Simulation summary

* hexagonal Al<sub>4</sub>SiC<sub>4</sub>: CAM-B3LYP theoretical smallest direct gap 5.920 eV; vs expt.: smallest direct gap = 3.2 eV (hexagonal wurtzite-type Al4SiC4, phase modulated spectroscopic ellipsometry)